First-principles data

Compound & Symmetry & Theory & Result & experiment \\
\hline
osmium ditelluride & Pa3̄ & rev-vdW-DF2 & lattice constant a 6.451 angstrom & a = 6.38 Å (C2 (pyrite type), diffraction) \\
titanite-type CaSi₂O₅ & C2/c & vdW-DF2 & lattice constant a 6.490 angstrom; lattice parameter b 8.573 angstrom; cell parameter along the c axis 6.671 angstrom; crystallographic angle β 113.41 degrees & a = 6.342 Å (single crystal, single-crystal X-ray diffraction at room pressure, on the paper's own axes) \\
manganese bismuth telluride & R3̄m & r2SCAN+rVV10 & lattice constant a 4.311 angstrom; cell parameter along the c axis 41.716 angstrom & a = 4.309, c = 40.679 Å (10 K, neutron powder diffraction) \\
CdCl2-type NiCl2 & R-3m & DFT-PBEsol & lattice constant a 3.418 angstrom; cell parameter along the c axis 18.018 angstrom & a = 3.483 Å (CdCl2 type) \\